First-principles data

crystal  space group  case  measured  theory  remark  result
Sr2NbO4  #139  -  -  SCAN+rVV10  -  volume 14.5 Å³ per atom
BaPdPb3  I4mm  -  -  HSE06 hybrid DFT  -  volume 30.0 Å³ per atom
C4H12Cl2CoN20  P4nc  at 8 GPa  C4H12Cl2CoN20 (P4nc) at ambient pressure: volume = 10.23 Å³/atom (153 K, diffraction)  r2SCAN meta-GGA  -  volume 8.3 Å³ per atom
Ni2Ru  #10  -  -  DFT (PBEsol)  -  density 10.56 g/cm³; mean distance to the nearest neighbour 2.486 Å; lattice constant a 4.382 Å; lattice constant b 2.536 Å; lattice constant c 6.183 Å; β of the conventional cell 90.45 °
CrTi2SiC4  #156  -  -  r2SCAN meta-GGA  -  largest spin moment on one atom 2.149 μB
SrCuMnGe2  #119  under uniaxial strain of +2% in the [001] direction  -  HSE06 hybrid DFT  doubtful  volume 20.2 Å³ per atom
RbLiRhF6  #149  -  -  PBEsol+SOC  -  largest spin moment on one atom 0.427 μB; largest orbital moment on one atom, in size 0.483 μB
ordered Hf0.5Zr0.5MoN2  #160  -  -  r2SCAN meta-GGA  -  density 9.764 g/cm³; mean distance to the nearest neighbour 2.186 Å; lattice constant a 3.187 Å; lattice constant c 30.03 Å; mean distance from the Mo site to its 6 nearest neighbours 2.206 Å
CoPtNiSi3  #25  under uniaxial strain of -3.6% in the [100] direction  -  DFT (PBEsol)  -  volume 13.4 Å³ per atom
CsBiSSe  R3m  -  -  DFT (PBEsol)  -  bulk modulus 38 GPa
In2Ga2GeO8  #12  -  -  MACE-MPA-0 (machine-learned potential)  -  energy of formation -1.85 eV per atom
ordered Mo2Si0.5Ge0.5  #26  -  -  BEEF-vdW  -  calculated band gap 0.00 eV
LaCo2Ge2  #139  -  -  LDA+U  -  density of states within about 0.4 eV of the Fermi level 0.863 states/eV per atom
SrAg4Ge3  P4/mmm  -  -  DFT (PBEsol)  without LO-TO splitting  top optical phonon 233 cm⁻¹
Bi2Sb2Te3  R-3m  -  -  DFT-LDA  -  elastic constant C44 37.46 GPa; Poisson's ratio (Hill average) 0.262; longitudinal speed of sound in a polycrystal 3.159 km/s; transverse speed of sound in a polycrystal 1.793 km/s; elastic Debye temperature 186.9 K
WO2  #225  -  -  PET-OMat-S (machine-learned potential)  -  shear modulus (Hill average) 136.0 GPa; Young's modulus (Hill average) 346.2 GPa; elastic constant C11 482.1 GPa; elastic constant C12 139.9 GPa; elastic constant C44 116.6 GPa; Poisson's ratio (Hill average) 0.273